Calculated properties

According to r2SCAN meta-GGA, orthorhombic Zr₂Co₂Sn (space group Cmmm) has a volume of 17.4 Å³ per atom.
At the r2SCAN meta-GGA level, Nb4VRu (space group P4/mmm) shows a volume of 16.5 Å³ per atom.
According to DFT-LDA, Ag4Cd2SiGeS8 (space group Pm) has a volume of 21.4 Å³ per atom.
According to r2SCAN meta-GGA, orthorhombic Ta₆Mo₂W₃Co (space group Immm) has a volume of 16.3 Å³ per atom.
At the HSE06 hybrid DFT level, tetragonal KRbZrCl₄Br₂ (space group I4̄) shows a volume of 32.8 Å³ per atom.
According to MACE-MPA-0 (machine-learned potential), Mg2Hg4S2TeSe3 (space group Cm) has a volume of 29.3 Å³ per atom.
At the Stillinger-Weber (force field) level, tetragonal cadmium selenide (CdSe) (space group P4₂/mnm) shows a volume of 30.1 Å³ per atom. Measurements on CdSe (P63mc) find a volume of 28.05 Å³/atom (diffraction).
At the DFT (PBEsol) level, A15 Nb₃Pb shows a volume of 18.6 Å³ per atom. When it is measured, the volume is 18.96 Å³/atom (diffraction).
According to PET-OMat-S (machine-learned potential), trigonal Li₂TiN₂ (space group P3̄m1) has a volume of 9.0 Å³ per atom.
At the r2SCAN meta-GGA level, orthorhombic TiTaNbMo₅ (space group Immm) shows a volume of 16.2 Å³ per atom.
At the SevenNet-l3i5+D3(BJ) (machine-learned potential) level, rhombohedral ordered Hf₀.₂₅Zr₀.₇₅Se₂ (space group R3̄m) shows a volume of 25.1 Å³ per atom.
At the DFT (PBEsol) level, monoclinic AgTl₂CrCl₆ (space group C2/m) shows a volume of 23.9 Å³ per atom.
At the SevenNet-0 (machine-learned potential) level, tetragonal VIr₃In₂ (space group P4/mmm) shows a volume of 16.4 Å³ per atom.
At the DFT (PBEsol) level, cubic Ca₆HfSe₂S₆ (space group Fm3̄m) shows a volume of 24.3 Å³ per atom.
At the PET-OMAD-S (machine-learned potential) level, monoclinic NaAuSe₂ (space group P2₁/c) shows a volume of 23.8 Å³ per atom. Experimentally, it has a volume of 23.74 Å³/atom (diffraction).
At the DFT (PBEsol) level, orthorhombic Ti₆Cu₄In₃Pb₃ (space group Amm2) shows a volume of 17.5 Å³ per atom.